| formula | space group | case | theory | remark | result | expt. |
|---|---|---|---|---|---|---|
| copper dialuminide (CuAl2) | Fm-3m | cell parameters taken from PtAl2 | PET-MAD-S 1.6 (machine-learned potential) | without LO-TO splitting | highest-frequency Γ mode without LO–TO splitting 242 cm-1 | - |
| TiCu | P-6m2 | - | DFT-LDA | - | heat of formation 0.08 eV atom⁻¹ | TiCu (P4/nmm): formation enthalpy -22.2 kJ/mol, or -0.115 eV/atom (powder, calorimetry) |
| Si3P4 | P31c | - | PET-OMat-S (machine-learned potential) | - | C44 29.58 GPa; Poisson's ratio (Hill) 0.267; speed of sound (longitudinal, polycrystalline) 6.772 km/s; polycrystalline transverse sound velocity 3.820 km/s; Debye temperature from elastic constants 461.4 K | - |
| GePb4C4Sn | Imm2 | - | DFT (PBEsol) | - | heat of formation 1.17 eV atom⁻¹ | - |
| PbSi7C8 | P3m1 | - | PET-OMat-S (machine-learned potential) | - | wavenumber of the lowest-lying optical phonon at the Brillouin zone centre (negative if imaginary) 57.20 cm-1 | - |
| Sn2GeGa5 | P3m1 | - | optB88-vdW | doubtful: it includes the strain energy of another functional's geometry | heat of formation 0.14 eV atom⁻¹ | - |
| Cu3PSb | P-6m2 | - | PET-MAD-S 1.6 (machine-learned potential) | - | wavenumber of the lowest-lying optical phonon at the Brillouin zone centre (negative if imaginary) -80.02 cm-1 | - |
| VGe2Sb | P3m1 | - | DFT-LDA | - | density of electronic states g(E) within roughly 0.4 eV on either side of the Fermi level 0.702 states/eV per atom | - |